Calculated properties

Compound & Space group & System & Method & Remark & Result & experimental value \\
\hline
cubic TlMnCl3 & - & - & PBE & - & calculated energy gap 2.54 eV & - \\
perovskite NaMnF3 & - & - & PBE0 & - & calculated energy gap 5.69 eV & - \\
distorted rutile MoO2 & - & - & vdW-DF3-opt2 & - & atomic volume 11.0 Å3/atom & volume 10.83 Å³/atom (diffraction) \\
c-BAs & - & - & HSEsol & - & highest zone-centre mode frequency (LO/TO splitting included) 729 1/cm; LO phonon frequency at Γ 729 1/cm & zone-centre LO phonon 714 cm⁻¹ (zinc blende, Raman scattering) \\
CsLiSO4 & Pnma & - & HSE06 & - & formation energy per atom -1.98 eV per atom & - \\
CsCl-type CsAu & Pm-3m & on the r2SCAN structure & G0W0@r2SCAN & - & calculated energy gap 2.40 eV & optical gap 2.5 eV (strong excitonic absorption threshold, weaker absorption at lower energies, optical absorption) \\
B1 BaS & - & - & HSE06 & - & calculated energy gap 3.13 eV & band gap 3.81 eV (NaCl type, single crystal, 2 K, indirect, X conduction band to Gamma valence band) \\
LiEuPSe4 & Ama2 & - & AM05 & - & Eu spin moment 6.73 Bohr magnetons & - \\
bcc Fe & Im-3m & - & r²SCAN & - & elastic modulus C33 226 GPa; elastic modulus C44 99.6 GPa; elastic modulus C66 99.6 GPa & C44 117 GPa (bcc) \\
rock-salt BaO & - & - & BLYP & - & zone-centre transverse optical phonon frequency 77.5 1/cm & zone-centre TO phonon 146 cm⁻¹ \\
KAg2SbS3 & P-1 & on the r2SCAN structure & G0W0@r2SCAN & - & calculated direct gap E_g^dir 2.83 eV & - \\
cubic BaTiO3 & - & - & vdW-DF2 & - & shear modulus (isotropic average) 99.2 GPa; Young's modulus of a randomly oriented polycrystal 244 GPa; ν (polycrystalline) 0.230; elastic modulus C11 256 GPa; elastic modulus C12 98.3 GPa; elastic modulus C13 98.3 GPa & Young's modulus 120 GPa (cubic, ceramic, above Tc), C11 214 GPa (cubic), C12 140 GPa (cubic); BaTiO3 (P4mm): shear modulus 38 GPa (ceramic, 298 K, about 99% dense, ultrasonic), Poisson's ratio 0.34 (296 K) \\
fcc Ca & - & - & rVV10 & - & elastic modulus C33 23.2 GPa; elastic modulus C44 11.6 GPa; elastic modulus C66 11.6 GPa & C44 14 GPa (single crystal) \\
TlInP2Se6 & P-1 & on the r2SCAN+rVV10 structure & HSE06 & it relaxed far from the starting structure & calculated energy gap 2.18 eV & - \\
rock-salt CoO & Fm-3m & - & vdW-DF-cx & - & formation energy per atom -0.71 eV per atom & formation enthalpy -237.9 kJ/mol \\
Al & Fm-3m & - & r2SCAN+rVV10 & - & lattice parameter a 3.988 angstrom & a = 4.05 Å (298 K, 99.996% purity) \\
Co2Al5 & P6_3/mmc & - & BLYP & - & atomic volume 14.3 Å3/atom & volume 13.67 Å³/atom (diffraction) \\
YAB (YAl3(BO3)4) & - & - & revPBE+D3 & - & lattice parameter a 9.335 angstrom; lattice constant c 7.240 angstrom & a = 9.293, c = 7.236 Å (diffraction) \\
rock-salt SrO & Fm-3m & - & BLYP & - & shear modulus (isotropic average) 53.6 GPa; Young's modulus of a randomly oriented polycrystal 132 GPa; ν (polycrystalline) 0.228; elastic modulus C11 149 GPa; elastic modulus C12 46.6 GPa; elastic modulus C13 46.6 GPa & shear modulus 58.69 GPa (rock salt, single crystal, 298 K, Hill average from single-crystal constants, ultrasonic pulse), Young's modulus 142.3 GPa (300 K, Hill average of single-crystal elastic constants), Poisson's ratio 0.21, C11 160.1 GPa (cubic, single crystal, 300 K), C12 43.5 GPa (rock salt, single crystal) \\
body-centered cubic V & - & - & vdW-DF2 & - & bulk modulus K 168 GPa & bulk modulus 158 GPa \\
marcasite-type RuSb2 & - & - & HSEsol & - & calculated direct gap E_g^dir 0.91 eV & smallest direct gap 0.79 eV (orthorhombic marcasite-type, single crystal, along c, infrared reflectivity) \\
USi3 & Pm-3m & - & r2SCAN+D3 & - & U spin moment 1.00 Bohr magnetons & - \\
cubic NaClO3 & - & - & PBE0 & of the electrons alone, at long wavelengths & refractive index n 1.48; refractive index anisotropy (Δn) 0.000 & refractive index 1.515 (powder, at 589 nm, grain immersion in white light) \\
orthorhombic perovskite SmScO3 & - & on the r2SCAN structure & HSE06 & 4f levels left out & calculated energy gap 6.23 eV & SmScO3 (Pnma): optical gap 5.55 eV (from extrapolating the direct absorption edge, at an unstated temperature, by spectroscopic ellipsometry, on a film) \\